Calculated properties

- Al$_{3}$PSb$_{2}$ [P3m1, no. 156]: HSE06 computed E$_{g}$ (direct) 0.986 eV
- TiPbS$_{3}$ [P4mm, no. 99]: HSE06 computed E$_{g}$ (direct) 1.334 eV
- Ba3Ga2WO9 [P-3m1], on the lattice of Ba3In2WO9: r2SCAN computed E$_{g}$ (direct) 2.840 eV
- AlRbPH [P6$_{3}$mc, no. 186]: HSE06 computed E$_{g}$ (direct) 3.462 eV
- Al$_{6}$PSb$_{5}$ [P3m1, no. 156]: LDA computed E$_{g}$ (direct) 0.188 eV
- SrGeTe$_{2}$ [R$\bar{3}$m, no. 166]: SCAN0 computed E$_{g}$ (direct) 2.908 eV
- ScYSrTe$_{4}$ [P2/m, no. 10]: HSE06 computed E$_{g}$ (direct) 1.253 eV
- Cu2ZnCl4 [I-42m]: HSE06 computed E$_{g}$ (direct) 3.135 eV, hole effective mass (harmonic mean over directions) 1.699 m_0
- Pb$_{4}$SSe$_{2}$Te [P4/mmm, no. 123], +1% (001) biaxial strain, out-of-plane dimension fixed: ωB97X computed E$_{g}$ (direct) 4.326 eV
- Al$_{3}$GaN$_{4}$ [R$\bar{3}$m, no. 166]: DD-RSH-CAM computed E$_{g}$ (direct) 6.225 eV; vs experimental value: Al3GaN4 (alloy, P63mc): band gap 5.2 eV (film, doped, 295 K, photoluminescence)
- zinc blende magnesium selenide [F$\bar{4}$3m, no. 216], +2.25% (111) biaxial strain, out-of-plane dimension fixed: QSGW computed E$_{g}$ (direct) 4.697 eV; vs experimental value: unstrained MgSe (zinc blende, F-43m): band gap 4.05 eV (300 K)
- SrAl4S7 [C2/c], +1% uniaxial strain along [010]: DD-RSH-CAM computed E$_{g}$ (direct) 4.738 eV
- CdHe$_{2}$TiF$_{6}$ [Fm$\bar{3}$m, no. 225]: HSE06 computed E$_{g}$ (direct) 7.136 eV
- MgBaOPo [P6$_{3}$mc, no. 186], ε$_{biax}$ = +3% in the (0001) plane: r2SCAN computed E$_{g}$ (direct) 2.453 eV
- Pb$_{2}$MgSe$_{3}$ [P$\bar{3}$m1, no. 164]: PBEsol computed E$_{g}$ (direct) 0.429 eV
- Na2PbBr4 [Cmmm]: PBEsol computed E$_{g}$ (direct) 3.285 eV
- HgLiFrS$_{2}$ [I$\bar{4}$m2, no. 119]: WC computed E$_{g}$ (direct) 1.020 eV
- CaK$_{2}$H$_{3}$F [Immm, no. 71], +1% (001) biaxial strain, out-of-plane dimension fixed: WC computed E$_{g}$ (direct) 3.231 eV
- CdSnGeZnO$_{4}$ [Pm, no. 6]: PBE0+SOC computed E$_{g}$ (direct) 2.811 eV
- Al$_{2}$In$_{2}$N$_{3}$P [Cm, no. 8]: HSE06 computed E$_{g}$ (direct) 0.588 eV
- InCuSr$_{2}$O$_{3}$S [P4/nmm, no. 129]: PBEsol computed E$_{g}$ (direct) 0.738 eV; vs experimental value: band gap 2.29 eV (powder, diffuse reflectance)
- BeMg3SeTeS2 [Cm], -1.6% uniaxial strain along [010]: r2SCAN computed E$_{g}$ (direct) 3.046 eV
- GaCdSbTe [R3m, no. 160], +2.25% (0001) biaxial strain, out-of-plane dimension fixed: B3PW91 computed E$_{g}$ (direct) 0.544 eV, strain energy 8.940 meV per atom, ⟨σ$_{∥}$⟩ (tension positive) 2.230 GPa
- TiSi$_{3}$C$_{4}$ [P3m1, no. 156], +2.4% [0001] uniaxial strain, lateral dimensions fixed: DD-RSH-CAM computed E$_{g}$ (direct) 2.138 eV